Compound  Symmetry  System  Functional  Remark  Result  expt.
hexagonal CdSe  -  ε_[0001] = +2%, uniaxial  PET-OMAD-S+D3(BJ) (machine-learned potential)  -  cell volume per atom 27.4 Å³ per atom  unstrained CdSe (P63mc): volume 28.05 Å³/atom (diffraction)
Cs₂PtBr₆  No. 225  at the lattice parameters of Cs₂PtCl₆  PBE  -  theoretical direct band gap 1.197 eV  unstrained Cs2PtBr6 (Fm-3m): optical gap 1.88 eV (powder)
tetragonal ordered Ga$_{0.5}$Al$_{0.5}$Sb  P-4m2  -  PET-MAD-S 1.6 (machine-learned potential)  -  stiffness matrix element C44 35.26 GPa; polycrystalline Poisson's ratio ν (Hill average) 0.272; hardness (Vickers, empirical estimate) 4.063 GPa; polycrystalline longitudinal elastic wave velocity v$_{l}$ 4.215 km s⁻¹; v$_{t}$ (polycrystal) 2.360 km s⁻¹; θ$_{D}$ from the mean sound velocity 253.9 K  Ga0.5Al0.5Sb (alloy, F-43m): Knoop hardness 335 kgf/mm² (polycrystal)
monoclinic HfSiO$_{4}$  P2$_{1}$  -  PBEsol  doubtful  ρ 3.260 g/cm^3; average Hf-site bond length (4 nearest neighbors) 1.923 angstrom  HfSiO4 (hafnon, I41/amd): density 6.97 g/cm³ (calculated from X-ray cell, synthetic)
rhombohedral ordered Ga$_{1.5}$Al$_{0.5}$O$_{3}$  R3  -  HSE06@PBE  -  theoretical bandgap 4.66 eV  Ga1.5Al0.5O3 (alloy, monoclinic beta, C2/m): band gap 5.15 eV (film, XPS energy loss onset)
ordered W$_{0.5}$Mo$_{0.5}$S$_{2}$  -  isolated sheet, in-plane strain: -1%, biaxial  HSE06  -  ionization energy 6.29 eV  -
trigonal SiO$_{2}$  P3$_{1}$21  +3.6% biaxial strain in (0001), no Poisson relaxation  PBE+D3  -  energy difference ΔE with respect to the unstrained lattice 9.444 meV atom⁻¹; mean in-plane normal stress in the tension-positive convention 3.078 GPa  -
rhombohedral ordered Mg$_{0.5}$Zn$_{0.5}$O  R3m  under biaxial strain of +1.5% in the (0001) plane  WC  -  energy difference ΔE with respect to the unstrained lattice 4.047 meV atom⁻¹; mean in-plane normal stress in the tension-positive convention 3.452 GPa  -
MgSnPbBr6  P312  at 8 GPa  HSE06@PBE  -  theoretical direct band gap 2.281 eV  -
tetragonal ordered Ba$_{0.5}$Sr$_{0.5}$TiO$_{3}$  I4mm  -  HSE06  -  theoretical direct band gap 3.244 eV  Ba0.5Sr0.5TiO3 (alloy, Pm-3m): smallest direct gap 3.96 eV (film, optical transmittance)
tetragonal Fe$_{4}$PtNi$_{3}$  I4/mmm  at the lattice parameters of Fe$_{4}$CoNi$_{3}$  PBEsol  -  total magnetic moment per atom 1.51 μB/atom  -
C  Fd-3m  -  HSE06@PBE  -  theoretical bandgap 5.28 eV  band gap 5.4 eV (diamond, 0 K)
Hf3W3CN5  P3m1  -  PBEsol  -  DOS within ~0.4 eV of E$_{F}$ 0.422 states/eV per atom  -
WVS2Se2  P3m1  +2% biaxial strain in the (0001) plane  PBE+D3(BJ)  -  DOS within ~0.2 eV of E$_{F}$ 0.298 states/eV per atom; spin polarisation in the vicinity of the Fermi level -49.73 %; maximum site-projected spin moment 0.754 μB; energy difference ΔE with respect to the unstrained lattice 10.21 meV atom⁻¹; mean in-plane normal stress in the tension-positive convention 4.414 GPa  -
trigonal ordered W$_{0.5}$Mo$_{0.5}$N  P3m1  -  PBE  -  DOS within ~0.2 eV of E$_{F}$ 0.338 states/eV per atom  -
tetragonal RbMnTe$_{2}$  I-4m2  under biaxial strain of +3% in the (100) plane  PBE  -  cell volume per atom 36.6 Å³ per atom  -
YAl2Si2  P-3m1  -  PET-OMat-S (machine-learned potential)  -  cell volume per atom 20.1 Å³ per atom  volume 20.06 Å³/atom (diffraction)
trigonal ordered Si$_{0.25}$Ge$_{0.75}$  P3m1  -  SevenNet-l3i5 (machine-learned potential)  -  enthalpy of formation 0.02 eV per atom  -
Ga5AlN6  Cm  -1.5% biaxial strain in the (001) plane  PET-OMAD-S+D3(BJ) (machine-learned potential)  -  energy difference ΔE with respect to the unstrained lattice 5.498 meV atom⁻¹; mean in-plane normal stress in the tension-positive convention -5.417 GPa  -
trigonal ordered Sc$_{0.5}$In$_{0.5}$N  P3m1  -  PBE  -  bulk modulus 129 GPa  -
trigonal InGaAlAs$_{3}$  P3m1  -  PBE  -  cell parameter a 4.162 angstrom; c-axis lattice parameter 10.22 angstrom; ρ 4.724 g/cm^3; average nearest-neighbor distance 2.512 angstrom; shortest Al nearest-neighbour distance 2.468 angstrom; maximum first-shell Al–neighbour separation r$_{max}$ 2.524 angstrom  -
2H-Si$_{0.5}$Ge$_{0.5}$  -  ε_[11-20] = -4.5%, uniaxial  PW91  -  energy difference ΔE with respect to the unstrained lattice 22.07 meV atom⁻¹; uniaxial stress (+ tensile, − compressive) -7.194 GPa  -
WZ GaAs  -  ε_[1-100] = -0.8%, uniaxial  SevenNet-0 (machine-learned potential)  without LO-TO splitting  highest optical phonon frequency at Γ 221 cm⁻¹  GaAs (P63mc): highest zone-centre phonon 267 cm⁻¹ (nanostructure, Raman scattering at room temperature)
orthorhombic Cd$_{5}$Ga$_{3}$  Pmmm  -  PBEsol+D3  -  theoretical bandgap 0.00 eV  -